Computed values

MgZn7Se8 [F-43m]
functional: hybrid DFT (HSE06)
Young's modulus: 70.3 GPa
shear modulus: 27 GPa
bulk modulus: 60 GPa

As4S5 [P21/m]
functional: r2SCAN+rVV10
volume: 25.2 Å³ per atom
observed: volume = 25.17 Å³/atom (diffraction)

LiMnGe [F-43m, no. 216]
functional: DFT (r2SCAN)
shear modulus: 28 GPa
Young's modulus: 72 GPa

MgTi3N4 [Cmmm]
functional: DFT (r2SCAN)
bulk modulus: 261 GPa

GaAl3N4 [Pm, no. 6]
functional: DFT (r2SCAN)
bulk modulus: 207 GPa

GaSI [Pca21, no. 29]
functional: hybrid DFT (HSE06)
calculated band gap: 3.04 eV

NaInO2 [R-3m, no. 166]
functional: hybrid DFT (HSE06)
calculated band gap: 3.60 eV
observed: band gap = 3.9 eV (rhombohedral delafossite, powder, diffuse reflectance spectroscopy)

MgZn2S3 [Cmc21, no. 36]
functional: r2SCAN+rVV10
energy of formation: -1.19 eV per atom